Crystal  Symmetry  Case  Method  Remark  Result  experiment
Al1 Mn3  Fm-3m, cubic  -  SevenNet-l3i5 (machine-learned potential)  not the ground state; without LO-TO splitting  highest phonon wavenumber at q = 0 (without LO–TO splitting) 336 cm^-1  -
SrAl2SiSn  P3m1  -  LDA  -  ΔEf -0.30 eV/atom  -
sodium ozonide (NaO3)  P2_1, monoclinic  +1% uniaxial strain along [001]  vdW-DF-C09  -  mean atomic volume 13.1 Å^3/atom  unstrained NaO3 (Imm2): volume 13.33 Å³/atom (diffraction)
Ag1 S2 Sc1  R-3m, rhombohedral  -  LDA  -  computed min. direct gap 1.568 eV  -
Ag1 Mg2 Sc1  P4mm, tetragonal  -  HSE06  doubtful: it includes the strain energy of another functional's geometry  ΔEf -0.14 eV/atom  -
Co2 Ge2 La1  I4/mmm, tetragonal  -  r²SCAN+SOC  -  mean atomic volume 17.0 Å^3/atom  -
F14 Nb1 Sr2 Ta1  Pm, monoclinic  +1.5% biaxial strain in the (001) plane  PBEsol  -  computed energy band gap 4.93 eV  -
Be2 Ti1  P6/mmm, hexagonal  -  HSE06  -  mean atomic volume 11.2 Å^3/atom  -
Al3 Gd1 Sn1  I4mm, tetragonal  on the lattice of GdGaAl3  HSE06  -  magnetic moment per atom 1.44 μB/atom  -
FeNbO4  Cmmm  -  mBEEF  not the ground state  ΔEf -2.34 eV/atom  -
ordered Ba0.75Ca0.25Si2  R32, rhombohedral  -  HISS  -  mean atomic volume 24.1 Å^3/atom  -
aluminium monoxycarbide (Al2CO)  I-42d, tetragonal  -  HSE06  doubtful: it includes the strain energy of another functional's geometry  relative total energy (P-4m2 phase taken as zero) 2.09 meV per atom  -
Cu3 Pt1  P6_3/mmc, hexagonal  -  r2SCAN  -  mean atomic volume 12.5 Å^3/atom  -
Cd1 Hg2 Se1 Te2  P3m1, trigonal  -  PET-OMat-S (machine-learned potential)  -  ΔEf -0.26 eV/atom  -
CsRbH4N2  Pm  -1.5% biaxial strain in the (001) plane  PET-MAD-S 1.6+D3(BJ) (machine-learned potential)  -  strain energy 0.551 meV per atom; mean in-plane stress σ∥ (positive = tensile) -0.358 GPa  -
Ga1 Li2 Sc1 Se4  I-4, tetragonal  -  MACE-MPA-0 (machine-learned potential)  -  B0 29 GPa  -
Be1 Se1 Te3 Zn3  Pmm2, orthorhombic  -  r²SCAN+rVV10  doubtful  reciprocal of the direction-averaged inverse hole effective mass 0.427 m_e  -
Cu1 La2 Li1 Si2  P-6m2, hexagonal  -  PBEsol  -  elastic stiffness constant C33 97.51 GPa; elastic stiffness constant C44 50.39 GPa; polarization-averaged intraband plasma energy 1.854 eV; bare in-plane plasma frequency ωp,ab 2.048 eV; direction-averaged ρλ 65.00 10⁻¹⁶ Ω m²; in-plane ρλ product 56.81 10⁻¹⁶ Ω m²  -
PtAlO2  R-3m  -  rVV10  -  ΔEf -2.17 eV/atom  -
ScGa2N3  Imm2  -  r2SCAN  -  mass density 5.072 g/cm³; average nearest-neighbor distance 1.972 Å; a 3.264 Å; b lattice parameter 9.848 Å; c 4.612 Å; avg. NN distance at the Ga site (4 neighbors) 1.963 Å  -
dipotassium monosulfide (K2S)  Pnma, orthorhombic  -  r2SCAN  -  low-frequency dielectric constant 8.3  -
Mg4STe2Se  Pm  -  HSE06  -  mass density 3.335 g/cm³; average nearest-neighbor distance 2.574 Å; a 7.494 Å; b lattice parameter 4.331 Å; c 7.534 Å; β (conventional cell) 109.3 deg  -
Pb2Sb2O4BrCl  Amm2  +1.6% uniaxial strain along [001], other dimensions held  PBEsol  without LO-TO splitting  highest phonon wavenumber at q = 0 (without LO–TO splitting) 548 cm^-1  -
zinc-blende strontium monoxide  F-43m, cubic  -  LDA  without LO-TO splitting  highest phonon wavenumber at q = 0 (without LO–TO splitting) 346 cm^-1  SrO (Fm-3m): highest zone-centre phonon 227 cm⁻¹ (infrared dielectric response)